First-principles data

| formula | space group | case | method | remark | result | measured |
|---|---|---|---|---|---|---|
| In4TeSeS2 | - | sheet | DFT-LDA | doubtful | electron affinity 4.35 eV | - |
| zincblende GaP | - | - | r²SCAN | - | electron effective mass 0.31 m_0 | electron mass 0.34 m_e (zincblende) |
| In4P2AsSb | Cm | - | PBE+D3 | - | heat of formation -0.19 eV/atom | - |
| Ti2NbCo2Al3 | Pmm2 | uniaxially strained by -3.6% along [100] | PET-OMat-S (machine-learned potential) | - | E_strained − E_unstrained 5.424 meV per atom; uniaxial normal stress (compression negative) -3.298 GPa | - |
| half-Heusler ZrCoBi | - | uniaxially strained by +0.75% along [110] | PET-OMAD-S (machine-learned potential) | - | E_strained − E_unstrained 0.556 meV per atom; uniaxial normal stress (compression negative) 1.185 GPa | - |
| KNaTaNbO6 | Pmmm | - | SevenNet-l3i5 (machine-learned potential) | - | atomic volume 13.0 Å3/atom | - |
| TiPd5 | F-43m | - | optB88-vdW | - | density of states within about 0.2 eV of the Fermi energy 0.788 states/eV per atom | - |
| ordered Ge0.5Si0.5O2 | C222_1 | +3.6% shear deformation between [010] and [100] | GGA-PBE | doubtful | minimum first-shell coordination distance d_min of Ge 1.767 Å; longest center-to-vertex distance in the Ge coordination polyhedron 1.771 Å | - |
| MnFeGaAs | P2_1 | - | GGA-PBEsol | - | atomic volume 12.6 Å3/atom | - |
| Sn2WO5 | C2/m | - | GGA-PBEsol | - | atomic volume 16.5 Å3/atom | - |
| Zr3TiO6S2 | Pm | - | r²SCAN | doubtful | electron effective mass 2.87 m_0 | - |
| Re3B | Cmcm | -1.6% uniaxial strain along [100] | PET-OMat-S (machine-learned potential) | - | E_strained − E_unstrained 3.481 meV per atom; uniaxial normal stress (compression negative) -5.637 GPa | - |
| TiNbGe2 | Pmm2 | - | PET-OMat-S (machine-learned potential) | doubtful: it relaxed to a cell whose proportions differ from the given one's by over 8%; without LO-TO splitting | highest phonon wavenumber at q = 0 (without LO–TO splitting) 318 cm⁻¹ | - |
| B2 MgTl | Pm-3m | (001) biaxial strain, ε = -0.75% | GGA-PBEsol | - | density of states within about 0.2 eV of the Fermi energy 0.374 states/eV per atom; average Fermi velocity 13.14 10⁵ m/s; mean in-plane stress (negative in compression) -0.430 GPa | - |
| NbMoS4 | P-6m2 | - | GGA-PBEsol | - | density of states within about 0.2 eV of the Fermi energy 0.427 states/eV per atom | - |
| TiCrN2 | P-3m1 | +1% biaxial strain in the (0001) plane | PET-OMat-S (machine-learned potential) | - | atomic volume 9.3 Å3/atom | - |
| Si2GeO6 | C222 | - | r²SCAN | - | electron effective mass 0.54 m_0 | - |
| TaRuCN | R3m | same cell size and shape as TaTiCN | GGA-PBEsol | - | calculated bandgap energy 0.41 eV | - |
| Ta2V2Se3STe4 | - | sheet | GGA-PBE | - | density of states within about 0.2 eV of the Fermi energy 0.421 states/eV per atom; spin polarisation in the vicinity of the Fermi level -8.48 %; largest on-site spin moment 1.236 μ_B | - |
| chalcopyrite CuAlS2 | I-42d | +1.5% uniaxial strain along [100] | GGA-PBE | - | atomic volume 19.0 Å3/atom | unstrained CuAlS2 (I-42d): volume 18.57 Å³/atom (diffraction) |
| ordered Ti5Ge2.5Si0.5 | Amm2 | (100) biaxial strain, ε = +3% | GGA-PBEsol | - | atomic volume 16.3 Å3/atom | - |
| In2SiF6 | Fm-3m | - | DFT-LDA | without LO-TO splitting | highest phonon wavenumber at q = 0 (without LO–TO splitting) 728 cm⁻¹ | - |
| LaPd2Si2 | I4/mmm | - | GGA-PBE | - | density of states within about 0.2 eV of the Fermi energy 0.519 states/eV per atom; ħω_p (directional average) 5.015 eV; intraband plasma frequency ωp (E ∥ ab) 4.352 eV; Drude plasma frequency for light polarized along c 6.130 eV; ρ0λ averaged over transport directions 12.28 10⁻¹⁶ Ω m²; ρλ figure of merit for basal-plane transport 15.66 10⁻¹⁶ Ω m² | - |
| SbFeO3 | R3m | - | GGA-PBEsol | not the ground state | heat of formation -1.22 eV/atom | - |